Calculated properties

| crystal | symmetry | case | theory | remark | result | experiment |
|---|---|---|---|---|---|---|
| BeZn4Se3Te2 | Imm2, #44 | - | r²SCAN | - | electron band mass 0.15 m0 | - |
| Ti3Mg5 | Pmmm, #47 | - | r²SCAN | - | computed band gap 0.00 eV | - |
| CaAgPb2 | P4/nmm, #129 | - | PET-MAD-S 1.6 (machine-learned potential) | - | cell volume per atom 26.7 Å^3/atom | - |
| CsYHgSe3 | Cmcm, #63 | uniaxial strain ∥ [010]: +0.75% | evGW0@r²SCAN | - | computed band gap 2.71 eV | unstrained CsYHgSe3 (Cmcm): band gap 2.54 eV (single crystal, (001) face, single-crystal optical absorption) |
| SrNbNO2 | Ima2, #46 | - | vdW-DF | - | cell volume per atom 14.2 Å^3/atom | - |
| CaF2 (calcium difluoride) | P63/mmc, #194 | - | r²SCAN | - | computed lowest direct bandgap 6.909 eV | CaF2 (Fm-3m): smallest direct gap 12.1 eV (far-UV reflectance) |
| Ni2MnFe | Pmm2, #25 | - | r²SCAN | doubtful: it includes the strain energy of another functional's geometry | total energy with respect to the Pmmm-ordered phase 39.97 meV per atom | - |
| PtI3 (platinum triiodide) | P321, #150 | - | PET-OMAD-S (machine-learned potential) | - | cell volume per atom 33.4 Å^3/atom | - |
| Ti5Pb | Cmmm, #65 | - | r²SCAN | - | ΔE_f -0.09 eV per atom | - |
| NaF5 | I41/amd, #141 | at 20 gigapascals | r²SCAN | - | a 5.218 angstrom; cell parameter along the c axis 8.618 angstrom; density 3.340 g cm⁻³; nearest-neighbor distance averaged over all atoms 1.720 angstrom; min. Na–1NN distance 2.120 angstrom; longest Na bond length in the first coordination shell 2.120 angstrom | - |
| Y2SbTe | Fd-3m, #227 | - | GGA-PBEsol | - | cell volume per atom 28.5 Å^3/atom | - |
| Ni5AlSe2 | I4/mmm, #139 | +2.25% biaxial strain parallel to (001), zero out-of-plane strain | TASK | - | average DOS within approximately ±0.2 eV of the Fermi level 0.557 states/eV per atom | - |
| Sr2ZrHfO6 | P21/c, #14 | - | r²SCAN | - | average nearest-neighbor distance at the 6-coordinate Hf site 2.076 angstrom | - |
| Ti4Mn2Rh4Au2Al3Ga | Fmm2, #42 | uniaxial strain ∥ [010]: +3% | r²SCAN | - | average DOS within approximately ±0.4 eV of the Fermi level 0.370 states/eV per atom; E_strained − E_unstrained 8.029 meV per atom; uniaxial stress (tension positive) 5.981 GPa | - |
| Co2Ni2IrAl5 | P2/m, #10 | - | LDA | - | net magnetization 0.00 μB/atom | - |
| PtNi2Te3Se3 | R3, #146 | cell parameters taken from PtPd2Te3Se3 | r²SCAN+rVV10 | - | average DOS within approximately ±0.2 eV of the Fermi level 0.427 states/eV per atom | - |